Calculated properties

crystal  space group  case  functional  remark  result  expt.
Si₂CGe  P3m1  -  DFT (LDA)  -  electronic density of states near the Fermi level (within about 0.2 eV) 0.253 states/eV per atom  -
ordered Ca₀.₅Sr₀.₅HfO₃  P4/mmm  at 3 GPa  DFT-PBE  -  elastic modulus C33 375.9 GPa; elastic modulus C44 67.90 GPa  -
ordered ZnS₀.₂₅Se₀.₂₅Te₀.₅  P3m1  -  DFT-PBE  -  volume per atom 26 Å^3/atom  -
ScYAl₂O₆  I4̄2m  -  DFT-PBEsol  -  harmonic average of the effective mass of holes over crystal directions 1.043 m₀  -
PtS  P42/mmc  +1.5% biaxial strain in the (001) plane  DFT-PBEsol  -  lattice constant a 3.527 Å; c-axis lattice parameter 5.991 Å; density 10.12 g/cc; mean NN distance 2.314 Å; d_min(Pt–first shell) 2.314 Å; maximum first-shell Pt–neighbour separation r_max 2.314 Å  unstrained PtS (cooperite, P42/mmc): density 10.2 g/cm³ (calculated from X-ray cell); unstrained PtS (tetragonal, P42/mmc): a = 3.477 Å
Ca₃TiCAs₂  P6̄m2  at 4 GPa  DFT-PBEsol  not the ground state  electronic density of states near the Fermi level (within about 0.2 eV) 0.557 states/eV per atom; spin polarization near the Fermi level 5.32 %; maximum local spin moment 0.838 Bohr magnetons  -
LaAgOS  P3m1  -  DFT-PBE  -  calculated Eg 0.2 eV  -
D022 TaGa₃  -  -  DFT-PBE  -  volume per atom 16 Å^3/atom  volume 16.05 Å³/atom (diffraction)
potassium hexafluorotantalate (KTaF₆)  P4₂/mcm  -  DFT-PBEsol  -  density 4.088 g/cc; mean NN distance 2.000 Å; lattice constant a 5.273 Å; c-axis lattice parameter 9.760 Å; ⟨dNN⟩ (Ta site, 6-fold coordination) 1.914 Å  -
Zr₂FeAl  Pbcm  -  DFT-PBE  -  formation energy -0.3 eV/atom  -
h-MgO  P63/mmc  +1.5% uniaxial strain along [0001]  DFT-PBE  without LO-TO splitting  ω_max(Γ) 508 cm^-1  unstrained MgO (rocksalt, Fm-3m): highest zone-centre phonon 396 cm⁻¹ (single crystal, 300 K, infrared spectroscopic ellipsometry)
Nb₂CuAl  Pmmm  -  DFT-PBEsol  -  volume per atom 15 Å^3/atom  -
CsCu2I3  Cmcm  -  DFT-PBE  -  density 4.579 g/cc; mean NN distance 2.856 Å; lattice constant a 11.58 Å; b 14.66 Å; c-axis lattice parameter 5.472 Å; mean first-shell distance at the I site 2.679 Å  density 5.01 g/cm³ (single crystal), a = 10.548, b = 13.172, c = 6.097 Å (diffraction, on the paper's own axes)
hcp cobalt  P6₃/mmc  -1.6% biaxial strain in the (0001) plane  DFT-PBEsol  -  strain along the (0001) plane normal 0.878 %  -
CsCd4As3  P4/mmm  -  DFT-r2SCAN  without LO-TO splitting  ω_max(Γ) 185 cm^-1  -
ordered InP₀.₂As₀.₈  R3m  -  DFT-r2SCAN  doubtful: the gap is so narrow that the bands may be inverted  harmonic average of the effective mass of holes over crystal directions 0.049 m₀  -